{"compound": "antifluorite Rb2S", "system": "ε_[001] = +2.25%, uniaxial", "method": "rSCAN", "remark": "doubtful", "hole mass (harmonic mean over directions) [m_e]": 2.721}
{"compound": "AlB2-type HfB2", "space_group": "No. 191", "system": "ε = -2.4% along [0001], all other strain components zero", "method": "DFT (PBEsol)", "density of states within about 0.2 eV of the Fermi level [states/eV per atom]": 0.103, "Drude plasma energy (mean over directions) [eV]": 4.682, "Drude plasma energy (in the basal plane) [eV]": 4.805, "Drude plasma energy (along c) [eV]": 4.426, "resistivity times mean free path, ρλ (mean over directions) [10⁻¹⁶ Ω m²]": 22.12, "resistivity times mean free path, ρλ (in the basal plane) [10⁻¹⁶ Ω m²]": 20.78}
{"compound": "TiAl", "space_group": "No. 164", "system": "SL with (m, n) = (2, 2)", "method": "DFT (PBEsol)", "phonon-limited resistivity at 300 K [μΩ cm]": 44.3, "experiment": "TiAl (P4/mmm): resistivity = 31 μΩ cm (295 K)"}
{"compound": "TaPd2", "space_group": "No. 71", "method": "DFT-LDA", "density of states within about 0.2 eV of the Fermi level [states/eV per atom]": 0.578, "mean Fermi velocity [10⁵ m/s]": 5.415}